FeB-type titanium monosilicide [Pnma], Ge_Si, dopant: Ge, 25%
functional: rSCAN
density of electronic states g(E) within roughly 0.4 eV on either side of the Fermi level: 0.371 states/eV per atom

hexagonal W₅Ge₃ [P6₃/mcm]
functional: LDA
density of electronic states g(E) within roughly 0.4 eV on either side of the Fermi level: 0.701 states/eV per atom

monoclinic GaAlO₃ [P2₁], N_O (next to 1 Al and 2 Ga), dopant: N, 16.7%
functional: r2SCAN+rVV10
net magnetic moment of the simulation cell (spin only): 1 μB
largest atomic spin magnetic moment: 0.597 μB

cupric oxide, (101) film, approximately 8 Å thick
functional: AM05
work function: 5.55 eV

HfTa3WC5 [Imm2]
functional: RPBE
density of electronic states g(E) within roughly 0.4 eV on either side of the Fermi level: 0.324 states/eV per atom

monoclinic Pt₆Li₃Pd [Pm]
functional: GGA-PBEsol
density of electronic states g(E) within roughly 0.4 eV on either side of the Fermi level: 0.702 states/eV per atom
energy of mixing ΔE_mix (reference states: Pt₃Pd₂ and Pt₃Li₂, both in space group R3̄m): -10.39 meV/atom

TaSn2Se6, sheet
functional: GGA-PBEsol
work function: 5.36 eV

HInO2 [Pmn21], neutral In vacancy, 32-atom cell
functional: HSE06+D3(BJ)
remark: doubtful
calculated widest band gap in the vicinity of the Fermi level: 1.651 eV
observed: HInO2 (Pmn21): optical gap = 3.7 eV (at an unstated temperature, by diffuse reflectance, on a powder)

Pb3STe2 [I4/mmm]
functional: GLLB-SC
electron effective mass: 0.19 m_0

orthorhombic Ge₂SiC(1 0 0) surface [Pmn2₁], film thickness 7.7 Å
functional: GGA-PBEsol
calculated band gap: 0.00 eV

ZrTi2N3 [P-3m1], neutral B interstitial, 24-atom cell, from the pure elements
functional: LDA
remark: doubtful: it includes the strain energy of another functional's geometry
defect formation enthalpy ΔH_f: 4.13 eV

Sn4S5Te2Se [Cm], I substituting for Te, 25% I
functional: GGA-PBE
density of electronic states g(E) within roughly 0.4 eV on either side of the Fermi level: 0.192 states/eV per atom

PbSi3GeC5 [R3m]
functional: GGA-PBEsol
formation enthalpy: 0.36 eV per atom

rock-salt sodium chloride(0 0 1) surface [Fm3̄m], film thickness 14.0 Å
functional: LDA
conduction band minimum below the vacuum level: 1.36 eV
observed: NaCl (rock salt, Fm-3m): electron affinity = 0.5 eV (single crystal, from lowering of Na work function at Na colloids in NaCl, photoconductivity versus photoemission threshold)

monoclinic zinc silicon nitride [P2₁/c]
functional: GGA-PBE
ε_s: 9.8

monoclinic ordered Ta₀.₅Nb₀.₅W [P2/m], neutral Nb_W, 32 atoms per supercell, pure elements as reference
functional: LDA
remark: doubtful: it includes the strain energy of another functional's geometry
defect formation enthalpy ΔH_f: 0.12 eV